Simulation summary

When orthorhombic antimony thiophosphate (C2221, orthorhombic) is calculated with r²SCAN+rVV10, the volume per atom is 25.6 Å^3/atom. When SbPS4 (P-1) is measured, the volume is 25.58 Å³/atom (293 K, diffraction).
When hexagonal TiAuIn (P63/mmc, hexagonal) is calculated with r²SCAN, the volume per atom is 18.8 Å^3/atom.
We ran r²SCAN on tetragonal Y3Al2 (P4/mbm, tetragonal) and found that its volume per atom is 26.9 Å^3/atom.
We ran r²SCAN+rVV10 on rhombohedral Na2BiInBr6 (R3, rhombohedral) and found that its volume per atom is 32.8 Å^3/atom.
When monoclinic Na3LaHo2Se6 (C2/m, monoclinic) is calculated with r²SCAN+rVV10, the volume per atom is 25.9 Å^3/atom.
When hexagonal Mg14CrZn (P-6m2, hexagonal) is calculated with r²SCAN, the volume per atom is 21.4 Å^3/atom.
We ran r²SCAN+rVV10 on Rb2TlInCl4 (P2/m) and found that its volume per atom is 33.5 Å^3/atom.
When RbKPdS2 (Imm2) is calculated with r²SCAN+rVV10, the volume per atom is 24.8 Å^3/atom.
We ran r²SCAN+U on orthorhombic barium uranate(IV) (Imma, orthorhombic) and found that its volume per atom is 17.4 Å^3/atom.
We ran r²SCAN on rhombohedral La3Pd2Pt7 (R-3m, rhombohedral) and found that its volume per atom is 19.3 Å^3/atom.
When orthorhombic Ba2Pt3Ge5 (Ibam, orthorhombic) is calculated with r²SCAN, the volume per atom is 21.2 Å^3/atom.
We ran r²SCAN on monoclinic MnFeGa12 (Pm, monoclinic) and found that its volume per atom is 17.1 Å^3/atom.